With SCAN+rVV10, we obtain for CBr₄ (space group I-42m) (at 2 GPa) a hole effective mass (harmonic mean over directions) of 1.099 m_0.
Calculations on Ti₃C (space group Pnma) with DFT (PBEsol) yield a bulk modulus B_0 of 162 GPa.
With HISS, we obtain for Nb2Ta3Mo4 (space group P-3m1) (on the lattice of Nb2W3Mo4) a calculated electronic band gap of 0.00 eV.
Calculations on Cs₂RbAsF₆ (space group Fm-3m) with GW (G0W0@PBEsol) yield a calculated electronic band gap of 6.41 eV.
With DFT-LDA, we obtain for AgGaSe₂O₈ (space group C2/m) (remark: doubtful) a hole effective mass (harmonic mean over directions) of 3.140 m_0.
Calculations on Hf₄ZrN₄ (space group I4/m) with r2SCAN+SOC yield a DOS within ~0.2 eV of E_F of 0.403 states/eV per atom.
Calculations on HfVS₃Te (space group P3m1) with TM yield a DOS within ~0.2 eV of E_F of 0.487 states/eV per atom, an electron spin polarization in an energy window around E_F of 73.56 % and a maximum site-projected spin moment of 1.299 μB.
Calculations on TaMo₂O₈ (space group C2/m) with MACE-MPA-0 (machine-learned potential) (remark: without LO-TO splitting) yield a highest Γ-point phonon frequency of 869 cm-1.
Calculations on V₃Cr₃Ge₂ (space group R32) with optB88-vdW yield a DOS within ~0.2 eV of E_F of 0.512 states/eV per atom.
Calculations on a free-standing 2D crystal of MoSeTe with HSE06@PBE (remark: doubtful) yield an ionisation energy of 4.87 eV.
With DFT-LDA, we obtain for NaTlGeF₆ (space group F-43m) (remark: doubtful) a hole effective mass (harmonic mean over directions) of 1.427 m_0.
Calculations on Ti₅Mo₄Co (space group P4/mmm) with EAM (force field) yield a mean atomic volume of 16.1 Å³ per atom.
With r2SCAN meta-GGA, we obtain for BeCdHg4Zn2Te8 (space group Cm) a minimum distance from Te to its nearest neighbors of 2.476 Å and a distance from tellurium to the furthest atom in its first coordination sphere of 2.877 Å.
Calculations on C₁₀H₄F₂O₂Se (space group Pnma) with rVV10 (remark: without LO-TO splitting) yield a highest Γ-point phonon frequency of 3183 cm-1.
Calculations on MgCuPI (space group Pmm2) with r2SCAN meta-GGA yield an a-axis length of 3.707 Å, a lattice parameter b of 4.305 Å, a unit-cell parameter c of 6.465 Å, a ρ of 3.955 g cm⁻³ and a ⟨d_NN⟩ of 2.449 Å.
With DFT (PBEsol), we obtain for Ti₂Mg₅ (space group R-3m) a mean atomic volume of 20.3 Å³ per atom.
With HSE06 hybrid DFT, we obtain for SnC (space group P6₃/mmc) (remark: doubtful: it includes the strain energy of another functional's geometry) a formation energy per atom of 1.33 eV per atom.
With PBEsol+D3(BJ), we obtain for CdHg₃Mg₄S₂Se₆ (space group Cm) (+1% uniaxial strain along [010]) a hole effective mass (harmonic mean over directions) of 0.238 m_0.
With HSE06 hybrid DFT, we obtain for ZnMn₂CrO₆ (space group R3) a magnetic moment per atom of 0.40 μB/atom.
Calculations on Ge₂BiSbSe₆ (space group Cm) with DFT-LDA yield a DOS within ~0.2 eV of E_F of 0.325 states/eV per atom.
With PET-OMat-S (machine-learned potential), we obtain for Pt₃Ir₂CuAl₆ (space group Cmmm) a bulk modulus B_0 of 182 GPa.
Calculations on SrCaFeH₆ (space group F-43m) with SCAN yield a mean atomic volume of 10.4 Å³ per atom.
In the lab, P (Cmce) shows a volume of 19.03 Å³/atom (293 K, diffraction). Calculations on P (space group Pa-3) with r2SCAN+rVV10 yield a mean atomic volume of 34.7 Å³ per atom.
Measurements on ZnTiO3 (R-3) find a band gap of 3.1 eV. Calculations on ZnTiO₃ (space group Pnma) with DFT (PBEsol) yield a calculated electronic band gap of 2.22 eV.